Simulation summary

Formula & Space group & Case & Functional & Result & lab value \\
\hline
Mn7Ni5Al4 & P-43m & (210) surface & r2SCAN & surface energy per unit area 1.9 J/m2 & - \\
silicon carbide & No. 61 & - & r2SCAN & calculated density 3.09 g/cm3; cohesive energy 6.35 eV atom⁻¹ & SiC (F-43m): cohesive energy = 6.48 eV per atom (with the zero-point energy taken out); SiC (phase not stated): density = 3.17 g/cm³ (293 K) \\
La2ThO5 & R-3m & - & r2SCAN & magnetization M 0.0 μ_B/atom & - \\
CuSi$_2$P$_3$ & No. 44 & - & r2SCAN & V/N 18 A^3/atom & - \\
Ba$_2$SrTa$_2$O$_5$N$_2$ & No. 139 & - & r2SCAN & V/N 15 A^3/atom & - \\
(001)-oriented monoclinic barium carbonate surface & - & - & r²SCAN+rVV10 & ionization energy 5.4 eV & - \\
MgAl2GeSb4 & I-42m & (211) surface & r²SCAN+rVV10 & surface energy per unit area 0.7 J/m2 & - \\
Zr13N14 & C2/m & - & r2SCAN & ΔE$_f$ -1.8 eV atom⁻¹ & - \\
RbAl$_3$Sb$_2$Te$_2$ & No. 119 & - & r²SCAN+rVV10 & ΔE$_f$ -0.6 eV atom⁻¹ & - \\
hcp zinc & No. 194 & no spin & r2SCAN & V/N 14 A^3/atom & Zn (P63/mmc): volume = 15.21 Å³/atom (diffraction) \\
1T-platinum ditelluride & - & - & r²SCAN+rVV10 & magnetization M 0.0 μ_B/atom & - \\
(114)-oriented Hf$_2$GaAl surface & No. 109 & - & r2SCAN & surface energy per unit area 2.0 J/m2 & - \\
In$_2$CrTe$_4$ & No. 5 & - & r2SCAN & V/N 35 A^3/atom & - \\
La$_3$Ge$_5$ & No. 189 & - & r²SCAN, from the Fermi surface & average unscreened plasma frequency 2.75 eV & - \\
Na4Ge2Se & Fd-3m & - & HSE06 & calculated smallest valence-to-conduction band separation at the same k-point 2.19 eV; calculated SOC-corrected band gap 2.09 eV & - \\
ZrMnNi$_4$ & No. 216 & - & r2SCAN & charge-current spin polarization P$_j$ (majority spin positive) -2 %; smallest principal value of the plasma frequency tensor 3.25 eV; plasma frequency maximized over polarization directions 3.25 eV; ρ × λ 15.5 10⁻¹⁶ Ω m²; ρλ along the best axis 15.5 10⁻¹⁶ Ω m²; (ρλ)_max (worst axis) 15.5 10⁻¹⁶ Ω m² & - \\
Pt$_{12}$Si$_5$P & No. 123 & - & r2SCAN & V/N 15 A^3/atom & - \\
Li15CuNi4(PO4)8 & P1 & - & r²SCANh & band gap calculated with the r2SCANh hybrid functional 2.37 eV; minimum direct gap minus fundamental gap from r2SCANh 0.00 eV & - \\
Hf2V2C3As & P63/mmc & - & PBEsol & ΔE$_f$ -0.8 eV atom⁻¹ & - \\
CaSc$_2$O & No. 129 & - & r2SCAN & ΔE$_f$ -1.5 eV atom⁻¹ & - \\
orthorhombic barium germanate & - & - & r2SCAN & calculated density 5.02 g/cm3; energy relative to competing phases 15 meV/atom; cohesive energy 5.37 eV atom⁻¹ & BaGeO3 (hexagonal): density = 4.73 g/cm³ \\
PtIn$_{14}$Ge$_6$S$_{28}$ & No. 2 & - & r²SCANh & V/N 23 A^3/atom & - \\
Ag$_{14}$As & No. 12 & - & r2SCAN & V/N 17 A^3/atom & - \\
(100)-oriented Tl$_3$CdBr$_2$Cl$_3$ surface & No. 12 & - & r²SCAN+rVV10 & ionization energy 5.7 eV & - \\
TlInS2 & R-3m & - & r2SCAN & magnetization M 0.0 μ_B/atom & - \\
(100)-oriented Li$_2$AgAs surface & No. 63 & - & r²SCAN+rVV10 & surface energy per unit area 0.6 J/m2 & - \\
FeSi-type osmium monosilicide & No. 198 & H at an interstitial site & r2SCAN & binding energy of a single interstitial H atom -1.57 eV; ΔV$_{rel}$(H_i) 3.7 Å^3 & - \\
NbTlB & No. 63 & - & r2SCAN & magnetization M 0.0 μ_B/atom & - \\
Ag$_4$Mg$_{14}$InSbTe$_{20}$ & No. 82 & - & HSE06 & calculated SOC-corrected band gap 0.47 eV & - \\
Lu$_2$Cu$_3$AlS$_6$ & No. 157 & - & r2SCAN & V/N 19 A^3/atom & - \\
monoclinic SnGaIn2HgP5 & P2_1, monoclinic & - & r²SCAN+rVV10 & ΔE$_f$ -0.2 eV atom⁻¹ & - \\
(010)-oriented bismuth antimonate surface & No. 52 & - & r2SCAN & ionization energy 5.6 eV & - \\